Simulation summary

Task: estimate the r2SCAN0 result for chalcopyrite CdSnAs2 [I-42d].
Answer: elastic constant C33 84.3 GPa, elastic constant C44 40.2 GPa and elastic constant C66 38.2 GPa

Task: estimate the B3LYP result for delafossite silver indium oxide (geometry: r2SCAN).
Answer: computed least direct gap 2.87 eV
Measurements on it find a smallest direct gap of 3.0 eV (3-layer polytype, powder, diffuse reflectance).

Task: estimate the PBE+D3 result for NaFeO2 (sodium ferrite) [Pna21].
Answer: computed least direct gap 1.59 eV

Task: estimate the vdW-DF-cx result for 1T-chromium ditelluride.
Answer: longitudinal speed of sound 3.26 km/s, transverse speed of sound 1.77 km/s and Debye temperature 199 K

Task: estimate the r2SCANh result for D019 lanthanum trialuminide.
Answer: energy of formation -0.51 eV per atom
Experiment gives it a formation enthalpy of -176 kJ/mol (powder, direct calorimetry).

Task: estimate the HSEsol result for samarium aluminate perovskite.
Answer: lattice constant a 5.254 Å, lattice constant b 7.405 Å and lattice constant c 5.239 Å
As measured, SmAlO3 (Pnma) has a = 5.29, b = 7.474, c = 5.291 Å (diffraction, on the paper's own axes).

Task: estimate the DD-RSH-CAM with spin-orbit coupling result for Cu2SrO2 [I41/amd] (geometry: r2SCAN).
Answer: computed least direct gap 4.26 eV
Experimentally, Cu2SrO2 (I41/amd) has a band gap of 3.2 eV (p-type).

Q: What does B3LYP give for ZnMn2As2 [P-3m1] (remark: in its own antiferromagnetic order)?
A: The net moment is 0.00 μB per atom.

Task: estimate the vdW-DF2 result for half-Heusler titanium nickel tin.
Answer: longitudinal speed of sound 5.12 km/s, transverse speed of sound 2.84 km/s and Debye temperature 355 K
In the lab, it shows a Debye temperature of 417 K (calorimetric, low-temperature specific heat).

Q: What does r2SCANh give for alpha-germanium (remark: the same as without the splitting, since it has no polar mode)?
A: The highest phonon at Γ with LO-TO splitting is 303 cm⁻¹.
Experiment gives it a zone-centre LO phonon of 9.12 THz, or 304 cm⁻¹ (diamond).

Task: estimate the LAK result for GaHfNi2 [Fm-3m].
Answer: volume 14.2 Å³ per atom
Experimentally, it has a volume of 13.81 Å³/atom (diffraction).

Task: estimate the RPBE result for V4KO10 [Cmcm] (remark: it relaxed far from the starting structure).
Answer: energy of formation -2.25 eV per atom

Task: estimate the RPBE result for NdB4 (neodymium tetraboride) [P4/mbm].
Answer: lattice constant a 7.281 Å and lattice constant c 4.147 Å
In the lab, it shows a = 7.219, c = 4.102 Å (tetragonal).

Q: What does HSE06 hybrid DFT give for In2Ba2Se5 [Pbca]?
A: The volume is 31.7 Å³ per atom.
When In2Ba2Se5 (Pbca) is measured, the volume is 30.57 Å³/atom (diffraction).

Task: estimate the r2SCAN meta-GGA result for rutile iron(II) fluoride [P42/mnm].
Answer: volume 12.0 Å³ per atom
When it is measured, the volume is 12.16 Å³/atom (diffraction).

Task: estimate the r2SCAN meta-GGA result for Cs5P5Se12 [P-4].
Answer: volume 35.0 Å³ per atom
Measurements on it find a volume of 33.46 Å³/atom (292 K, diffraction).

Q: What does vdW-DF-cx give for Gd5Si3 [P63/mcm]?
A: The volume is 24.7 Å³ per atom.
When Gd5Si3 (P63/mcm) is measured, the volume is 25.19 Å³/atom (diffraction).

Q: What does G0W0 from r2SCAN give for RbBa2P5O15 [Pc] (on the r2SCAN structure)?
A: The computed least direct gap is 8.78 eV.

Q: What does AM05 give for NaCl-type sodium bromide?
A: The energy of formation is -1.54 eV per atom.
Experimentally, it has a formation enthalpy of -361.4 kJ/mol (B1, 298 K).

Task: estimate the DFT (PBEsol) result for U3Si (triuranium silicide) [I4/mcm].
Answer: energy of formation -0.25 eV per atom
In experiments on it, the formation enthalpy is -100 kJ/mol (fluorine bomb calorimetry).

Task: estimate the HSEsol result for LaIr3 [R-3m].
Answer: energy of formation -0.56 eV per atom

Q: What does rev-vdW-DF2 give for tenorite (cupric oxide)?
A: The volume is 11.0 Å³ per atom.
When it is measured, the volume is 10.13 Å³/atom (diffraction).

Q: What does DFT (PBE) give for monticellite (calcium magnesium orthosilicate)?
A: The volume is 12.5 Å³ per atom.
In experiments on CaMgSiO4 (Pnma), the volume is 12.24 Å³/atom (diffraction).

Q: What does r2SCAN+D4 give for Lu7CsS11 [Cmce]?
A: The computed band gap is 2.22 eV.

Task: estimate the optB88-vdW result for neighborite (sodium magnesium fluoride).
Answer: isotropic shear modulus 43.9 GPa, isotropic Young's modulus 110 GPa, isotropic Poisson's ratio 0.249, elastic constant C11 140 GPa, elastic constant C12 42.0 GPa and elastic constant C13 51.1 GPa
As measured, it has a shear modulus of 46.7 GPa (perovskite, 298 K, Voigt-Reuss-Hill average).

Task: estimate the HSE06 with spin-orbit coupling result for ZrCuRbSe3 [Cmcm] (structure relaxed with r2SCAN+rVV10).
Answer: computed least direct gap 0.94 eV
In the lab, it shows a band gap of 0.95 eV (diffuse reflectance).

Task: estimate the HSE06 hybrid DFT result for orthorhombic strontium bismuth niobate.
Answer: highest phonon at Γ with LO-TO splitting 904 cm⁻¹

Task: estimate the B3LYP result for SnTl2S3 [C2/m].
Answer: computed band gap 2.15 eV
Experimentally, SnTl2S3 (C2/m) has a band gap of 1.44 eV (indirect).

Q: What does G0W0 and the Wannier-Mott model, for the lowest exciton, which may be dark or indirect give for marcasite-type OsAs2 (geometry: r2SCAN) (remark: estimated for the indirect exciton, with the direct one at 1.23 eV, and with the binding by the Wannier–Mott model)?
A: The computed optical gap is 0.96 eV.
In the lab, it shows an optical gap of 0.9 eV (298 K, diffuse reflectance).

Task: estimate the revPBE+D3 result for AgAlTe2 [I-42d].
Answer: computed band gap 1.39 eV
When it is measured, the band gap is 2.27 eV (300 K, room-temperature measurement quoted from Tell et al.).

Task: estimate the PBE+D3 result for Ta2NiS5 [Cmcm].
Answer: volume 19.0 Å³ per atom

Q: What does AM05 give for MnCoNiLi3O6 [C2]?
A: The lattice constant a is 4.921 Å, the lattice constant b is 8.557 Å, the lattice constant c is 4.991 Å and the cell angle β is 109.30 degrees.